First-principles data

## tetragonal CaMnSi (calcium manganese silicide) (P4/nmm)
MS2 results
density of states N(E) averaged over approximately EF ± 0.4 eV: 0.687 states/eV per atom
spin polarization around the Fermi energy: -30.77 %
maximum atom-resolved spin moment: 2.322 μ_B
measured: ordered moment 2.84 μB (powder, for Mn, neutron diffraction)

## L12 Cu3Au (Pm-3m), neutral interstitial hydrogen atom, 32-atom cell
DFT-r2SCAN results
density of states N(E) averaged over approximately EF ± 0.4 eV: 0.275 states/eV per atom